First-principles data

Q: What does hybrid DFT (HSE06) give for SrIn2SnO6 in R3?
A: The lattice parameter a is 5.604 angstrom, the c-axis lattice parameter is 14.90 angstrom, the mass per unit volume is 6.536 g cm⁻³, the average nearest-neighbor distance ⟨dNN⟩ is 2.125 angstrom and the mean nearest-neighbour (NN) distance of indium for a coordination number of 6 is 2.198 angstrom.

Q: What does rVV10 give for V₂MoTe₆ in C2/m, no. 12 (-2.25% uniaxial deformation along [010])?
A: The average volume per atom is 25.9 A^3/atom.

Q: What does r²SCAN+D3(BJ) give for SrLiBi in I4₁md, no. 109?
A: The direction-averaged hole mass mh (harmonic mean) is 0.648 m0.

Task: estimate the DFT (r2SCAN) result for FeNi₅Zn₂C₂ in I4/mmm, no. 139.
Answer: average volume per atom 10.3 A^3/atom

Q: What does DFT (r2SCAN) give for BeZn2Te3 in Cmc21 (remark: doubtful)?
A: The orientation-averaged phonon thermal conductivity at 300 K is 13.74 W/m-K and the κl,avg (300 K, no isotope scattering) is 14.32 W/m-K.

Task: estimate the SevenNet-l3i5 (machine-learned potential) result for AgBiO₂ in P2₁/m, no. 11.
Answer: average volume per atom 19.1 A^3/atom

Q: What does r²SCAN+D3(BJ) give for tungstenite (WS₂) in P6₃/mmc, no. 194 (remark: doubtful: two programs disagree under rev-vdW-DF2)?
A: The κl,avg (300 K, no isotope scattering) is 177.3 W/m-K.

Q: What does PET-OMat-S (machine-learned potential) give for WAgPtNi in I-4m2, no. 119 (remark: without LO-TO splitting)?
A: The maximum zone-center phonon frequency (no LO-TO splitting) is 210 cm⁻¹.

Task: estimate the hybrid DFT (HSE06) result for Hf₂Ag in I4/mmm, no. 139.
Answer: calculated VBM–CBM gap 0.00 eV

Q: What does DFT (PBEsol) give for Ru2CuAl3 in Cmmm?
A: The ΘD (elastic) is 528.0 K.

Task: estimate the LDA (VWN) result for KGeP in P3m1, no. 156 (remark: doubtful).
Answer: me* 0.12 m0

Q: What does PET-OMAD-S (machine-learned potential) give for C in Fd-3m, no. 227 (+2.4% equibiaxial strain in (110))?
A: The average volume per atom is 5.9 A^3/atom.
In experiments on unstrained C (Fd-3m), the volume is 5.67 Å³/atom (323 K, diffraction).

Task: estimate the MACE-MPA-0 (machine-learned potential) result for AlAu₂Cu₉ in P-3m1, no. 164 (remark: without LO-TO splitting).
Answer: maximum zone-center phonon frequency (no LO-TO splitting) 285 cm⁻¹

Task: estimate the rVV10 result for TlCl2Br in Cm (at 4.5 GPa).
Answer: average volume per atom 25.3 A^3/atom

Task: estimate the PET-OMat-S (machine-learned potential) result for Ta4SiCN2 in Pmm2.
Answer: compression modulus 248 GPa

Task: estimate the optB88-vdW result for ZrCr2Mn in F-43m.
Answer: average volume per atom 13.5 A^3/atom

Task: estimate the MACE-MPA-0 (machine-learned potential) result for Ge₇Si₃ in R3m, no. 160 (+0.8% equibiaxial strain in (11-20)).
Answer: strain energy Es 1.386 meV atom⁻¹ and mean in-plane stress (negative in compression) 1.225 GPa

Q: What does DFT (r2SCAN) give for In₃GaS₂Se₄ in Cm, no. 8?
A: The me* is 0.25 m0.

Task: estimate the HSE12s result for chalcopyrite ZnSnAs₂ in I-42d, no. 122 (+1% equibiaxial strain in (001), other strain components zero).
Answer: calculated VBM–CBM gap 0.71 eV
When unstrained ZnSnAs2 (I-42d) is measured, the band gap is 0.59 eV (single crystal).

Task: estimate the DD-PBE0 result for BAl₄As₄Sb in I-4m2, no. 119.
Answer: calculated minimum direct band gap 0.952 eV

Q: What does WC give for K₃AuS₂ in R-3c, no. 167 (remark: doubtful)?
A: The direction-averaged hole mass mh (harmonic mean) is 3.089 m0.

Q: What does PET-MAD-S 1.6 (machine-learned potential) give for Zn₂Cd₃SSe₄ in Imm2, no. 44?
A: The lowest optical-branch frequency at the BZ center (negative for an imaginary mode) is 37.81 cm⁻¹.

Task: estimate the PET-OMat-S (machine-learned potential) result for TaGeAs in P3₂12, no. 153.
Answer: average volume per atom 16.8 A^3/atom

Q: What does DFT (PBEsol) give for InGaB2As4 in Amm2?
A: The ΘD (elastic) is 376.9 K.